Q: What does HSE06 give for orthorhombic CuLiN₄P₂ (space group C222₁)?
A: The computed VBM–CBM gap is 4.4 eV.

Q: What does DD-RSH-CAM with spin-orbit coupling give for trigonal BaBi₃Na₂O₁₃Tc (space group P3̄)?
A: The computed VBM–CBM gap is 4.0 eV.

Q: What does r2SCAN give for monoclinic Li₃Mo₄N₁₆Si₄Ti₃ (space group P2/m)?
A: The computed VBM–CBM gap is 0.0 eV.

Q: What does HSE06 give for α-MoNiO₄?
A: The computed VBM–CBM gap is 4.1 eV.
In experiments on MoNiO4 (C2/m), the band gap is 2.35 eV (monoclinic alpha-MoNiO4, powder, UV-Vis absorption).

Q: What does DD-r2SCANH with spin-orbit coupling give for Hg2CdZnS4 (space group I-42m)?
A: The computed VBM–CBM gap is 1.5 eV.

Task: estimate the HSE06 result for tetragonal spinel Mn₃O₄.
Answer: computed VBM–CBM gap 2.9 eV

Task: estimate the r2SCAN result for tetragonal As₄In₁₂Mg₅P₂₀Si₅Tl₂ (space group I4̄2m).
Answer: computed VBM–CBM gap 1.0 eV

Task: estimate the HSE06 result for hexagonal O₇P₂Si (space group P6₃/m).
Answer: computed VBM–CBM gap 8.3 eV

Task: estimate the r2SCAN result for tetragonal CsThIr₄Ge₄ (cesium thorium iridium germanide) (space group P4/nmm).
Answer: computed VBM–CBM gap 0.0 eV

Q: What does r2SCAN give for orthorhombic AgCr₂F₇ (silver chromium fluoride) (space group Imma)?
A: The computed VBM–CBM gap is 1.5 eV.

Task: estimate the r2SCAN result for Al23Ge6RuO48 (space group Pm).
Answer: computed VBM–CBM gap 1.5 eV

Q: What does HSE06 give for orthorhombic Mn₂TiO₆ (manganese titanium oxide) (space group Pnnm)?
A: The computed VBM–CBM gap is 2.3 eV.

Q: What does HSE06+D3 give for CsBaSb (space group P4/nmm)?
A: The computed VBM–CBM gap is 1.8 eV.

Task: estimate the r2SCAN+U result for monoclinic CoV₃O₉ (cobalt vanadium oxide) (space group C2/c).
Answer: computed VBM–CBM gap 1.8 eV

Task: estimate the HSE06 result for triclinic ZnI₂ (zinc iodide) (space group P1).
Answer: computed VBM–CBM gap 3.2 eV
As measured, ZnI2 (I41/acd) has a band gap of 4.75 eV.

Q: What does r2SCAN+rVV10 give for tetragonal CaF₂ (calcium fluoride) (space group P4₂/mnm) (spin polarization neglected)?
A: The computed VBM–CBM gap is 7.5 eV.
Experiment gives CaF2 (Fm-3m) a band gap of 12.6 eV.